K2CrOCl5 (space group Cm, No. 8) by mTASK => maximum site-projected spin moment 1.882 μ_B
CdSe (space group P42/mnm), +3.6% shear strain between [110] and [001] by DFT-r2SCAN => strain energy 1.396 meV atom⁻¹, σ_shear 0.410 GPa
Ru5Pt (space group P-6m2, No. 187) by rev-vdW-DF2 => N(E) within ~0.2 eV of EF 0.935 states/eV per atom
SnGeSe4 (space group I-4, No. 82) by PET-OMat-S (machine-learned potential) => average lattice thermal conductivity at 300 K 1.333 W/mK, lattice thermal conductivity perpendicular to the c axis at 300 K 1.288 W/mK, lattice thermal conductivity in the c direction at 300 K 1.424 W/mK, Tr(κL)/3 at 300 K with zero isotopic mass variance 1.350 W/mK
Cu2TlAlS3Se (space group P1, No. 1) by DFT-HSE06 => enthalpy of formation -0.62 eV atom⁻¹
BaCaGa (space group I4mm) by PET-OMAD-S (machine-learned potential) => shear modulus (VRH average) 12.59 GPa, Hill-averaged Young's modulus 31.25 GPa, single-crystal elastic constant C11 36.82 GPa, single-crystal elastic constant C12 16.25 GPa, single-crystal elastic constant C13 14.55 GPa, single-crystal elastic constant C33 22.81 GPa
Ta4CuAgAl6 (space group C2/m, No. 12) by DFT-PBEsol => enthalpy of formation -0.18 eV atom⁻¹
CrCoSe2 (space group P-31m, No. 162) by DFT-r2SCAN => net magnetization 1.25 μB per atom
Ti2FeIr2NiAl2 (space group P-4m2, No. 115) by DFT-r2SCAN => density 10.11 g/cc, average nearest-neighbor distance 2.581 Å, lattice constant a 4.217 Å, lattice constant c 5.989 Å, mean Ni-site bond distance (CN = 14) 2.757 Å
β-WB (space group Cmcm, No. 63), uniaxially strained by +2.4% along [010] by HISS => computed electronic band gap 0.00 eV [experiment: unstrained WB (Cmcm): band gap = 0 eV (a metal, no gap)]
NbRhCu4 (space group F-43m, No. 216) by r2SCAN+SOC => V/N 12.7 A^3/atom
Cr6PdPtN2 (space group Fm-3m), +6.75% shear strain between [001] and [110] by SevenNet-l3i5 (machine-learned potential) => strain energy 9.053 meV atom⁻¹, σ_shear 3.789 GPa
Ca6HfSe2S6 (space group Fm-3m, No. 225) by DFT-HSE06 => computed direct band gap 3.252 eV
Al3PAs2 (space group I-4m2), -0.8% biaxial strain in the (110) plane by GFN1-xTB (tight binding) (remark: without LO-TO splitting) => ω_max(Γ) 403 cm-1
LaPdSn2Si (space group I4mm, No. 107) by PET-MAD-S 1.6 (machine-learned potential) => shear modulus (VRH average) 26.92 GPa, Hill-averaged Young's modulus 72.43 GPa, single-crystal elastic constant C11 104.6 GPa, single-crystal elastic constant C12 63.47 GPa, single-crystal elastic constant C13 63.16 GPa, single-crystal elastic constant C33 112.7 GPa
Zr2FeZn3 (space group R-3m, No. 166) by vdW-DF-cx => N(E) within ~0.4 eV of EF 0.924 states/eV per atom, maximum site-projected spin moment 1.711 μ_B
MgCdSeTe (space group R3m), on the lattice of MgZnSeTe by DD-r2SCANH => computed electronic band gap 2.60 eV
AgInTe2 (space group I-42m, No. 121), (110) plane strained biaxially by -0.5% by evGW0@r2SCAN => computed direct band gap 1.947 eV [experiment: unstrained AgInTe2 (I-42d): smallest direct gap = 1.12 eV (300 K, absorption)]
SrCa2Sb2 (space group P-3m1, No. 164) by DFT (LDA) => me* 0.53 m0
stannite Cu2ZnSiTe4 by PET-OMat-S+D3(BJ) (machine-learned potential) => min. optical phonon freq. at Γ (imag. as negative) 47.72 cm-1
SnHfSi2O8 (space group Cmm2) by DFT-PBEsol => enthalpy of formation -2.63 eV atom⁻¹
CsRbO2 (space group Imm2, No. 44) by DFT-PBEsol => compression modulus 27 GPa
LaPtNiAl (space group R3m, No. 160) by DFT-r2SCAN => enthalpy of formation -0.87 eV atom⁻¹
NiSnTe2 (space group R-3m, No. 166) by DFT-HSE06 => N(E) within ~0.2 eV of EF 0.580 states/eV per atom, avg. Fermi velocity vF 7.712 10⁵ m/s
KInO2 (space group P63/mmc, No. 194), under biaxial strain of +2% in the (11-20) plane, other dimensions fixed by DSH => computed direct band gap 4.981 eV
YSc3Ga2N6 (space group P2/m) by rVV10 => V/N 11.9 A^3/atom
D022 TaNi3 (space group I4/mmm), +2.4% biaxial strain in the (100) plane by DFT-r2SCAN => min. optical phonon freq. at Γ (imag. as negative) 153.3 cm-1
Ta3Mo (space group Immm, No. 71) by DFT (LDA) => N(E) within ~0.2 eV of EF 0.933 states/eV per atom, avg. Fermi velocity vF 4.923 10⁵ m/s
ZrPd2Cu (space group I4/mmm, No. 139), fixed ZrPd2Au cell by DFT-r2SCAN => ρλ figure of merit for basal-plane transport 14.25 10⁻¹⁶ Ω m², ρ0λ along c 15.22 10⁻¹⁶ Ω m²
Ba3Hf2O7 (space group I4/mmm, No. 139) by B3PW91 => computed direct band gap 5.564 eV
SiSn (space group P-6m2, No. 187), 1 GPa by DFT-r2SCAN => lattice constant a 4.211 Å, lattice constant c 6.959 Å, density 4.563 g/cc, average nearest-neighbor distance 2.474 Å, smallest first-neighbour distance of tin 2.589 Å, maximum distance from Sn to its first-shell neighbors 2.822 Å
CrP (space group Cmcm) by PET-OMat-S (machine-learned potential) => enthalpy of formation -0.32 eV atom⁻¹ [experiment: CrP (Pnma): formation enthalpy = -106.7 kJ/mol (298 K, relative to red phosphorus)]